Simulation summary

Ag1 Cu4 Sn1 in F-43m, #216
functional: r2SCAN
cell volume per atom: 14.2 Å³ per atom

Li2 Mg1 Se2 in R3m, #160
functional: r2SCAN+rVV10
cell volume per atom: 19.6 Å³ per atom

ScNb3O6 in R-3c
functional: r2SCANh
cell volume per atom: 11.8 Å³ per atom

Ge2 Li2 Mg1 O24 Sc4 Si6 in P-1, #2
functional: r2SCAN
cell volume per atom: 12.0 Å³ per atom

B6 Sc2 W1 in P6_3/mmc, #194
functional: r2SCAN
cell volume per atom: 9.3 Å³ per atom

Ge2 O7 Tl6 in P-3, #147
functional: r2SCAN
cell volume per atom: 23.3 Å³ per atom

Sc3 Tc8 Y1 in P3m1, #156
functional: r2SCAN
cell volume per atom: 17.2 Å³ per atom

PoO3 in R-3c
functional: r2SCAN
cell volume per atom: 13.6 Å³ per atom

Pt2TiO6 in Pbcn
functional: r2SCAN
cell volume per atom: 10.6 Å³ per atom

Li5Sc4TiRh4TlSn5 in I-4
functional: r2SCAN
cell volume per atom: 17.1 Å³ per atom

CaNbO2F in Ama2
functional: r2SCAN
cell volume per atom: 13.0 Å³ per atom

Ag3 Au1 Ge2 Mg2 Te8 in P-4, #81
functional: r2SCAN+rVV10
cell volume per atom: 31.2 Å³ per atom

NaSc2S3 in P-3m1
functional: r2SCAN+rVV10
cell volume per atom: 19.0 Å³ per atom

K4 Pt1 in P4/mcc, #124
functional: r2SCAN+rVV10
cell volume per atom: 48.9 Å³ per atom

S1 Te2 Zn3 in P2_1, #4
functional: r2SCANh
cell volume per atom: 25.3 Å³ per atom

Na1 Sb1 in P2_1/c, #14
functional: r2SCAN+rVV10
cell volume per atom: 29.1 Å³ per atom
experimental value: volume 29.80 Å³/atom (diffraction)

Fe1 O24 Rh15 in P1, #1
functional: r2SCAN+U
cell volume per atom: 10.3 Å³ per atom

Ge1 Sn2 in P4_2/ncm, #138
functional: r2SCAN
cell volume per atom: 31.9 Å³ per atom

Ba1 Pt3 Zn2 in P6/mmm, #191
functional: optB86b-vdW
cell volume per atom: 18.8 Å³ per atom

Ga4SnGeTe2 in I-42m
functional: r2SCAN+rVV10
cell volume per atom: 27.8 Å³ per atom

SnP2O7 in P63/m
functional: HSE06
cell volume per atom: 14.1 Å³ per atom
experimental value: SnP2O7 (Pa-3): volume 14.04 Å³/atom (diffraction)

Mg3 O6 W1 in P2_1/c, #14
functional: r2SCAN+U
cell volume per atom: 10.2 Å³ per atom

PtPSCl in Pc
functional: r2SCAN
cell volume per atom: 23.4 Å³ per atom

Mg1 Te3 in P2_1/m, #11
functional: HSEsol
cell volume per atom: 30.0 Å³ per atom